Computed values

In2AgCuTe4 in Pm, No. 6, 2 + 2 superlattice
functional: SOGGA
remark: doubtful: it includes the strain energy of another functional's geometry
formation enthalpy: -0.12 eV atom⁻¹

SrBaSe4Te2 in P-4, No. 81, 1 + 1 superlattice
functional: MACE-MPA-0 (machine-learned potential)
mean atomic volume: 30.1 Å³/atom

hexagonal gadolinium oxide in P-3m1, No. 164
functional: r2SCAN
magnetic moment per atom: 2.80 μ_B/atom

Co2MoCrTi4 in P4/mmm, No. 123, 1 + 1 superlattice
functional: MACE-MPA-0 (machine-learned potential)
bulk modulus K: 163 GPa

InAu6Ag in P-6m2, No. 187
functional: HSE06
remark: doubtful: it includes the strain energy of another functional's geometry
formation enthalpy: -0.11 eV atom⁻¹

BiIn8Sb in P-3m1, No. 164, 1 + 1 superlattice
functional: vdW-DF3-opt2
remark: doubtful: it includes the strain energy of another functional's geometry
formation enthalpy: 0.03 eV atom⁻¹

Ir3Ta in P63/mmc, No. 194
functional: PET-OMat-S (machine-learned potential)
mean atomic volume: 15.1 Å³/atom
lab value: Ir3Ta (Pm-3m): volume 14.67 Å³/atom (diffraction)

Sn3In3Ni4 in P2/m, No. 10, 1 + 1 superlattice
functional: LAK
D(E) averaged from about 0.4 eV below to about 0.4 eV above E_F: 0.365 states/eV per atom

GaRhMo3V3 in R3, No. 146, 1 + 1 superlattice
functional: PBEsol
mean atomic volume: 14.1 Å³/atom

AlB2-type hafnium diboride in P6/mmm, No. 191
functional: PBEsol
bulk modulus K: 262 GPa
lab value: bulk modulus 282 GPa (powder, radial X-ray diffraction under pressure)

GaIr2Ge in Pmc21, No. 26, 1 + 1 superlattice
functional: PET-OMat-S (machine-learned potential)
bulk modulus K: 177 GPa

Mo3V3Si2 in R32, No. 155, 1 + 1 superlattice
functional: LDA
remark: doubtful: it includes the strain energy of another functional's geometry
formation enthalpy: -0.53 eV atom⁻¹

PtCo4Fe in Amm2, No. 38
functional: PBEsol
a: 3.581 Å
lattice parameter b: 3.566 Å
cell length c: 10.72 Å
calculated density: 11.81 g cm⁻³
average nearest-neighbor distance: 2.480 Å
average distance d_avg from Co to the 12 nearest atoms: 2.522 Å

ZnSnTe2 in P-3m1, 3 + 3 superlattice
functional: r2SCAN
formation enthalpy: -0.23 eV atom⁻¹

AgAl in P-3m1, No. 164, 4 + 4 superlattice
functional: EAM (force field)
bulk modulus K: 92 GPa

Au4PdSr in P-6m2, No. 187
functional: PET-MAD-S 1.6 (machine-learned potential)
formation enthalpy: -0.51 eV atom⁻¹

CVMo in P3m1, No. 156, 1 + 1 superlattice
functional: r2SCAN
formation enthalpy: -0.39 eV atom⁻¹

CoZnGe in Amm2
functional: PBEsol
formation enthalpy: -0.14 eV atom⁻¹

InAu2Bi in Amm2
functional: r2SCAN
calculated density: 12.95 g cm⁻³
average nearest-neighbor distance: 2.877 Å
a: 4.175 Å
lattice parameter b: 4.043 Å
cell length c: 10.90 Å
average distance d_avg from Bi to the 5 nearest atoms: 2.940 Å

YGe2 in P6/mmm
functional: HSE12s
calculated band gap E_g: 0.00 eV
lab value: YGe2 (phase not stated): band gap 0 eV (a metal, no gap)

Cd2SeS in P3m1, No. 156, 2 + 2 superlattice
functional: Stillinger-Weber (force field)
mean atomic volume: 26.2 Å³/atom

W2SiGe3 in Amm2, No. 38
functional: r²SCAN-L
mean atomic volume: 14.8 Å³/atom

GaHg2CuSe2S2 in Cm, No. 8, 2 + 2 superlattice
functional: SevenNet-0 (machine-learned potential)
mean atomic volume: 24.5 Å³/atom

SnCeO4 in P4/nmm, No. 129, 2 + 2 superlattice
functional: r2SCAN
mean atomic volume: 12.2 Å³/atom